Calculated properties

GaBAs2 (R3m) by AM05 (remark: without LO-TO splitting) -> highest zone-center phonon 641 cm-1
trigonal Se2 Te1 Y2 (P$\bar{3}$m1) by MACE-MPA-0 (machine-learned potential) -> lowest optical phonon at the zone centre (negative if imaginary) 66.62 cm⁻¹
monoclinic Hf2 N2 Se1 (C2/m) by GW (G0W0@r2SCAN) -> theoretical band gap 1.36 eV
triclinic Ge1 Pb3 Sn2 Te6 (P1) by r2SCAN -> volume 33.6 Å³/atom
tetradymite (Bi$_2$Te$_2$S) by rev-vdW-DF2 (remark: without LO-TO splitting) -> highest zone-center phonon 190 cm-1
orthorhombic Ge1 Hf2 O8 Ti1 (C222), constrained to the Hf$_2$SnGeO$_8$ lattice by PBEsol (remark: without LO-TO splitting) -> highest zone-center phonon 787 cm-1
In2Ga2AlP5 (R3m) by sX-LDA -> theoretical band gap 1.29 eV
chalcopyrite CdSnAs2 (I-42d), +1% uniaxial strain along [110] by LDA -> lowest optical phonon at the zone centre (negative if imaginary) 44.07 cm⁻¹
CaNiC (P42/mmc) by BLYP -> volume 16.4 Å³/atom
monoclinic F1 La1 Lu1 N1 Se1 (C2/m) by PBEsol (remark: doubtful) -> electron effective mass 0.51 m_e
monoclinic Ag2 S1 Si1 Te3 Zn1 (Cm) by rMS-RPBEl -> hole mass (harmonic mean over directions) 0.502 m_e
TiTa2Nb5 (I4/mmm) by mBEEF -> density of states within about 0.2 eV of the Fermi level 1.511 states/eV per atom
Ga4Al3NSb6 (R3m) by PBEsol -> volume 26.1 Å³/atom
V2GaC (R-3m) by PBEsol -> volume 11.7 Å³/atom
monoclinic ordered CsCuTe$_{0.25}$Se$_{0.75}$ (Cm) by HSE06 -> mean distance from Se to its 2 nearest neighbours 2.282 Å, mean distance from Te to its 2 nearest neighbours 2.452 Å
tetragonal Ag1 Cd1 Cu1 S4 Si1 (I$\bar{4}$) by HSE06 -> bulk modulus 67 GPa
rhombohedral Ag1 F2 K1 (R$\bar{3}$m) by PBEsol -> formation energy -1.80 eV/atom
rock-salt TiN (Fm$\bar{3}$m), (111) in-plane biaxial strain of -2% by LDA -> lowest optical phonon at the zone centre (negative if imaginary) 574.9 cm⁻¹
monoclinic ordered Cd$_{0.6}$Zn$_{0.4}$Se$_{0.6}$S$_{0.2}$Te$_{0.2}$ (Cm), +2% [010] uniaxial strain by HSE12s (remark: without LO-TO splitting) -> highest zone-center phonon 297 cm-1
tetragonal Ir1 Ru1 Sc2 (P4/mmm) by r2SCAN -> bulk modulus 167 GPa
rhombohedral Mg1 S1 Se3 Sn3 (R3m) by PBEsol -> volume 24.3 Å³/atom
tetragonal ordered In$_{0.5}$Ga$_{0.25}$Al$_{0.25}$As (I$\bar{4}$2m) by WC -> theoretical smallest direct gap 0.196 eV
MoPt2-type VPt2 (Immm) by r2SCAN -> volume 14.4 Å³/atom [expt.: volume = 14.39 Å³/atom (diffraction)]
Co3InN (Pm-3m) by r2SCAN -> formation energy -0.02 eV/atom